Ti4TaC4 (I4/m, No. 87)
functional: r²SCAN+SOC
density of states within about 0.2 eV of the Fermi level: 0.401 states/eV per atom

Hg3Zn5S5Se3 (P3m1, No. 156), (0001)-plane biaxial strain: -2.4%
functional: DFT (r2SCAN)
remark: without LO-TO splitting
highest zone-center phonon frequency: 338 cm⁻¹

NaYOsH6 (F-43m, No. 216), under 8 GPa
functional: DFT-PBEsol
volume: 8.6 Å³ per atom

LiLaSTe (P3m1)
functional: MACE-MPA-0 (machine-learned potential)
volume: 30.1 Å³ per atom

Ba3S2Se (P-3m1, No. 164)
functional: PET-MAD-S 1.6 (machine-learned potential)
formation energy: -2.46 eV per atom

AlB2-type CrB2 (P6/mmm, No. 191), +0.75% shear deformation between [1-100] and [11-20]
functional: hybrid DFT (HSE06)
remark: without LO-TO splitting
highest zone-center phonon frequency: 936 cm⁻¹

Hf4InSnN2 (P-6m2, No. 187)
functional: PBEsol+SOC
remark: doubtful: it includes the strain energy of another functional's geometry
formation energy: -1.18 eV per atom

TiV2Ru (Immm)
functional: SOGGA
volume: 13.5 Å³ per atom

Mn2CoSn (F-43m), -2.4% uniaxial strain along [111]
functional: HSE03
volume: 15.1 Å³ per atom

YAgAs (P6_3/mmc, No. 194)
functional: PET-OMAD-S (machine-learned potential)
lowest optical phonon at the zone centre (negative if imaginary): 64.73 cm⁻¹

SrRhO6I (P312, No. 149)
functional: r²SCAN+rVV10
theoretical smallest direct gap: 2.325 eV

Cs2SiAsP (Ima2, No. 46)
functional: DFT-PBEsol
static dielectric constant: 10.7

Mg5SeTe4 (I-4m2, No. 119)
functional: MACE-MPA-0 (machine-learned potential)
volume: 32.7 Å³ per atom

MgZn2Ge3 (Cmmm)
functional: hybrid DFT (HSE06)
density of states within about 0.2 eV of the Fermi level: 0.301 states/eV per atom

anatase TiO2 (I41/amd), +1.6% biaxial strain in the (001) plane, other dimensions held
functional: GFN1-xTB (tight binding)
theoretical smallest direct gap: 1.760 eV
expt.: unstrained TiO2 (anatase, I41/amd): smallest direct gap 3.98 eV (experiment quoted from earlier work)

RuAg4 (R-3m, No. 166)
functional: MACE-MPA-0 (machine-learned potential)
shear modulus (Hill average): 36.53 GPa
Young's modulus (Hill average): 98.47 GPa
elastic constant C11: 188.9 GPa
elastic constant C12: 93.75 GPa
elastic constant C13: 60.67 GPa
elastic constant C33: 169.4 GPa